Computed values

[r2SCAN+D3(BJ)-ATM] ordered Al1.5Ga0.5O3 (Cm, No. 8): calculated max. energy gap near E_F = 4.427 eV, calculated occupied-unoccupied gap = 4.427 eV [measured: Al1.5Ga0.5O3 (alloy, R-3c): band gap = 7.88 eV (film, XPS energy-loss onset)]
[PBE+D3(BJ)] Sn3SSe5 (P3m1, No. 156): calculated max. energy gap near E_F = 0.528 eV, calculated occupied-unoccupied gap = 0.528 eV [measured: Sn3SSe5 (alloy, P-3m1): optical gap = 1.41 eV (300 K, piezoreflectance)]
[GFN1-xTB (tight binding)] CGeSi14 (P-42m), As substituting for Si (site 4 of 5), 1 in 28: calculated max. energy gap near E_F = 0.249 eV, calculated occupied-unoccupied gap = 0.000 eV
[PBE0@PBE] ordered AlP0.25As0.75 (R3m, No. 160), substitutional Ga on the Al site (site 1 of 4), +3% biaxial strain in the (0001) plane (cubic {111}), 1 in 16 substituted (remark: doubtful): calculated max. energy gap near E_F = 2.448 eV